Computed values

With PET-MAD-S 1.6 (machine-learned potential), we obtain for rhombohedral GaTi2C (space group No. 160) (remark: without LO-TO splitting) a highest zone-center phonon frequency of 630 cm⁻¹.
With PET-OMat-S (machine-learned potential), we obtain for rhombohedral ZnCN2 (zinc cyanamide) (space group No. 166) (remark: without LO-TO splitting) a highest zone-center phonon frequency of 2055 cm⁻¹.
With r2SCAN+D3(BJ), we obtain for trigonal PtHf2Te6 (space group No. 164) (remark: without LO-TO splitting) a highest zone-center phonon frequency of 188 cm⁻¹.
Calculations on Cu2SnS3 (space group Imm2) with DFT-HSE06 (remark: without LO-TO splitting) yield a highest zone-center phonon frequency of 372 cm⁻¹.
With DFT-r2SCAN, we obtain for tetragonal In2AgNaS4 (space group No. 82) (in the unit cell of NaAgGa2S4) (remark: without LO-TO splitting) a highest zone-center phonon frequency of 383 cm⁻¹.
Calculations on SnPt3S8 (space group C2/m) (on the lattice of SnPt3Se8) with r2SCAN+D3(BJ) (remark: without LO-TO splitting) yield a highest zone-center phonon frequency of 326 cm⁻¹.
Calculations on cubic CdPd (space group No. 221) (in the unit cell of PdIn) with AM05 (remark: without LO-TO splitting) yield a highest zone-center phonon frequency of 163 cm⁻¹.
With AM05, we obtain for orthorhombic CuLi4NCl2 (space group No. 71) (remark: without LO-TO splitting) a highest zone-center phonon frequency of 800 cm⁻¹.
With DFT-HSE06, we obtain for cubic Ag3SO4F (space group No. 215) (external pressure of 4 GPa) (remark: without LO-TO splitting) a highest zone-center phonon frequency of 1105 cm⁻¹.
With HSEsol, we obtain for Ca2MoO5 (space group C2) (at 6 GPa) (remark: without LO-TO splitting) a highest zone-center phonon frequency of 867 cm⁻¹.
As measured, In2S3 (tetragonal defect spinel, I41/amd) has a highest zone-centre phonon of 367 cm⁻¹ (Raman scattering). With rVV10, we obtain for monoclinic In2S3 (indium sulfide) (space group No. 12) (remark: without LO-TO splitting) a highest zone-center phonon frequency of 340 cm⁻¹.
With DFT-r2SCAN, we obtain for MnP-type nickel germanide ((001)-plane biaxial strain: -2%) (remark: without LO-TO splitting) a highest zone-center phonon frequency of 291 cm⁻¹.
Calculations on rhombohedral Pb5Be2S4Se3 (space group No. 160) with PET-OMat-S (machine-learned potential) (remark: doubtful: it relaxed to a cell whose proportions differ from the given one's by over 8%; without LO-TO splitting) yield a highest zone-center phonon frequency of 441 cm⁻¹.
With DFT-PBEsol, we obtain for monoclinic Ag2LiPd3O6 (space group No. 10) (remark: without LO-TO splitting) a highest zone-center phonon frequency of 598 cm⁻¹.
Calculations on orthorhombic CdSr2Sb2 (space group No. 36) (+0.5% uniaxial deformation along [001]) with DFT-r2SCAN (remark: without LO-TO splitting) yield a highest zone-center phonon frequency of 152 cm⁻¹.
Calculations on hexagonal ZnPbSSe (space group No. 186) (external pressure of 1 GPa) with rVV10 (remark: without LO-TO splitting) yield a highest zone-center phonon frequency of 241 cm⁻¹.
Calculations on tetragonal NbTi2ZrN4 (space group No. 123) with SevenNet-0 (machine-learned potential) (remark: without LO-TO splitting) yield a highest zone-center phonon frequency of 586 cm⁻¹.
With DFT-PBEsol, we obtain for InGa3AsBi3 (space group Amm2) (on the lattice of InAl3AsBi3) (remark: without LO-TO splitting) a highest zone-center phonon frequency of 211 cm⁻¹.
With DFT-PBEsol, we obtain for rhombohedral Sb3Se2 (space group No. 166) (remark: without LO-TO splitting) a highest zone-center phonon frequency of 172 cm⁻¹.
With DFT-r2SCAN, we obtain for tetragonal NiPd2 (space group No. 139) (+1% uniaxial deformation along [001]) (remark: without LO-TO splitting) a highest zone-center phonon frequency of 235 cm⁻¹.
With DFT-r2SCAN, we obtain for SnPb2SiO8 (space group Cmmm) (remark: without LO-TO splitting) a highest zone-center phonon frequency of 744 cm⁻¹.
Calculations on monoclinic In2AlTe2S2 (space group No. 8) with DFT-r2SCAN (remark: without LO-TO splitting) yield a highest zone-center phonon frequency of 308 cm⁻¹.
Calculations on NaScAg2Cl6 (space group R3) with DFT-PBEsol (remark: without LO-TO splitting) yield a highest zone-center phonon frequency of 283 cm⁻¹.
With DFT-r2SCAN, we obtain for tetragonal NiRh2ScB (space group No. 123) ((110)-plane biaxial strain: -3%) (remark: without LO-TO splitting) a highest zone-center phonon frequency of 717 cm⁻¹.
Calculations on monoclinic CuAg3La2 (space group No. 8) with PET-OMat-S (machine-learned potential) (remark: without LO-TO splitting) yield a highest zone-center phonon frequency of 154 cm⁻¹.
With PET-MAD-S 1.6+D3(BJ) (machine-learned potential), we obtain for tetragonal ZnHgSe2 (space group No. 115) (remark: without LO-TO splitting) a highest zone-center phonon frequency of 208 cm⁻¹.
With DFT-PBEsol, we obtain for orthorhombic SnHgCu2S2Te2 (space group No. 42) (remark: without LO-TO splitting) a highest zone-center phonon frequency of 283 cm⁻¹.
Measurements on unstrained ZnO (P63mc) find a highest zone-centre phonon of 551.7 cm⁻¹ (single crystal, 10 K, inelastic neutron scattering). Calculations on wurtzite zinc oxide (shear strain of +4.5% between the [0001] and [11-20] directions) with DFT-PBEsol (remark: without LO-TO splitting) yield a highest zone-center phonon frequency of 531 cm⁻¹.
Calculations on tetragonal MgBaAsBr (space group No. 129) ((110)-plane biaxial strain: +1%) with DFT-PBEsol (remark: without LO-TO splitting) yield a highest zone-center phonon frequency of 265 cm⁻¹.
Calculations on Ti7MnGe4 (space group C2/m) with DFT-r2SCAN (remark: without LO-TO splitting) yield a highest zone-center phonon frequency of 371 cm⁻¹.
Calculations on NaNCO (space group R-3) with r2SCAN+D3(BJ)-ATM (remark: without LO-TO splitting) yield a highest zone-center phonon frequency of 2183 cm⁻¹.
Calculations on AlTi2N MAX phase ((0001)-plane biaxial strain: +1%) with CHGNet 0.3.0 (machine-learned potential) (remark: without LO-TO splitting) yield a highest zone-center phonon frequency of 411 cm⁻¹.